Mg2Cd2Hg2Te5S (C2)
functional: r2SCAN
electron band mass: 0.10 m_0

HfPbSe3Te (P3m1)
functional: rVV10
remark: without LO-TO splitting
highest phonon wavenumber at q = 0 (without LO–TO splitting): 181 cm-1

Al3Ga2PAs4 (Imm2), under 2 GPa
functional: HSE12
lowest ω_opt(Γ) (< 0 if imaginary): 71.63 cm-1

zinc-blende mercury(II) telluride
functional: B3PW91
remark: doubtful: the run may have ended in a false, metastable or unconverged electronic or spin state
computed Eg (direct): 0.415 eV
experimental value: band gap 0 eV (a semimetal, at an unstated temperature)

BaGa4 (I4/mmm)
functional: r2SCAN
c-axis resistivity scaling figure of merit (ρ0λ): 31.47 10⁻¹⁶ Ω m²

In (Cmcm)
functional: AM05
remark: doubtful: the k-mesh, or the interpolation on it, may be too coarse
density of states N(E) averaged over approximately EF ± 0.2 eV: 0.470 states/eV per atom

Mg3TiIr4 (P4/mmm)
functional: HSE06
computed VBM–CBM gap: 0.00 eV

Mg6S2Te3Se (Cm)
functional: PBEsol
theoretical density: 3.292 g/cc
avg. NN distance rNN: 2.575 Å
cell length a: 22.44 Å
b lattice parameter: 4.302 Å
lattice parameter c: 7.433 Å
lattice angle β of the conventional cell: 109.2 °

NaAgPtBr6 (P312)
functional: r2SCAN+rVV10
mean atomic volume: 28.5 Å^3/atom

H2InCl5 (P1)
functional: LDA
mean atomic volume: 20.4 Å^3/atom

NiPtSb2 (P-3m1)
functional: HSE06
density of states N(E) averaged over approximately EF ± 0.2 eV: 0.362 states/eV per atom
average band velocity magnitude at EF: 8.466 10⁵ m/s
arithmetic mean of the Voigt and Reuss shear moduli: 46.47 GPa
E_Hill: 124.8 GPa
single-crystal elastic constant C11: 189.9 GPa
single-crystal elastic constant C12: 113.3 GPa

ZnInGe (P4/nmm)
functional: PBEsol
remark: doubtful: the k-mesh, or the interpolation on it, may be too coarse
cell length a: 4.072 Å
lattice parameter c: 7.200 Å

Sr2SnO3Se (Ama2)
functional: PBEsol
remark: doubtful
directional harmonic mean hole mass ⟨1/mh*⟩⁻¹: 0.995 m_0

Pd4Au (C2/m)
functional: EAM (force field)
lowest ω_opt(Γ) (< 0 if imaginary): 42.00 cm-1

YC3O6H3 (R3m)
functional: vdW-DF-cx
mean atomic volume: 9.3 Å^3/atom

PdPtZn10 (C2/m)
functional: PBEsol
density of states N(E) averaged over approximately EF ± 0.4 eV: 0.243 states/eV per atom

Na2YBiTe3Se (Pm)
functional: r2SCAN+D3(BJ)-ATM
directional harmonic mean hole mass ⟨1/mh*⟩⁻¹: 0.641 m_0
ΔE_mix vs. P2/m Na2YBiSe4 and P2/m Na2YBiTe4: 5.374 meV/atom

orthorhombic cupric telluride, (001)-plane biaxial strain: +3%
functional: HSE12s+SOC
density of states N(E) averaged over approximately EF ± 0.2 eV: 0.328 states/eV per atom
average band velocity magnitude at EF: 7.527 10⁵ m/s

Cs3TaS2Po2 (Fmm2)
functional: PBEsol
static k value: 7.6

Au5GeSb (P4/mmm)
functional: PBEsol
theoretical density: 14.75 g/cc
avg. NN distance rNN: 2.730 Å
cell length a: 4.411 Å
lattice parameter c: 6.822 Å
⟨dNN⟩ (Ge site, 8-fold coordination): 2.644 Å

Al3PSb2 (I-4m2), (001)-plane biaxial strain: -4.5%
functional: PBEsol
mean atomic volume: 24.7 Å^3/atom

MnGa4 (Im-3m), under 2 GPa
functional: rSCAN
mean atomic volume: 16.9 Å^3/atom

MgHgO2 (R-3m)
functional: LDA
formation energy: -1.99 eV per atom

KMg2BO3Cl2 (R32)
functional: SevenNet-l3i5+D3(BJ) (machine-learned potential)
arithmetic mean of the Voigt and Reuss shear moduli: 12.23 GPa
E_Hill: 31.93 GPa
single-crystal elastic constant C11: 82.48 GPa
single-crystal elastic constant C12: 31.16 GPa
single-crystal elastic constant C13: 14.85 GPa
single-crystal elastic constant C33: 21.31 GPa

double perovskite Ba2LuBiO6
functional: vdW-DF2
mean atomic volume: 16.9 Å^3/atom

akimotoite (MgSiO3) (R-3)
functional: rev-vdW-DF2
remark: doubtful: two programs disagree under rev-vdW-DF2
lattice thermal conductivity in the c direction at 300 K: 19.62 W/mK
experimental value: MgSiO3 (enstatite, Pbca): thermal conductivity 4.34 W/(m K) (293 K)

KNaMg2P2 (P4mm)
functional: r2SCAN
mean atomic volume: 23.2 Å^3/atom

InAlPSb (Pmm2), (001)-plane biaxial strain: -2%
functional: PBEsol+D3(BJ)
strain energy: 5.944 meV/atom
average in-plane stress (tensile positive): -1.837 GPa

Ca2MgVO4 (Cmmm)
functional: PBEsol+DMFT
remark: not the ground state
highest long-lived on-site d-electron moment in the paramagnetic (PM) phase: 2.944 Bohr magnetons
highest instantaneous on-site magnetic moment of the d electrons: 3.007 Bohr magnetons

Cs2RbInF6 (R-3)
functional: SevenNet-0 (machine-learned potential)
remark: without LO-TO splitting
highest phonon wavenumber at q = 0 (without LO–TO splitting): 456 cm-1

Cs4KF5 (I4)
functional: DD-PBE0
computed Eg (direct): 10.28 eV

SrZn2TeO6 (R-3)
functional: PBEsol
bulk modulus B: 102 GPa